Formula & Symmetry & Case & Method & Result & observed \\
\hline
rhombohedral HfSnPtSe₆ & R3, no. 146 & at 4.5 GPa & HSE06+D3(BJ) & calculated smallest direct gap 1.488 eV & - \\
CuC2N3 & Cmcm & - & r²SCAN+D3(BJ) & lattice constant b 5.793 Å; lattice constant c 15.60 Å; density 2.823 g/cm³; mean distance to the nearest neighbour 1.293 Å & a = 3.563, b = 6.111, c = 15.259 Å (293 K, powder X-ray diffraction, on the paper's own axes) \\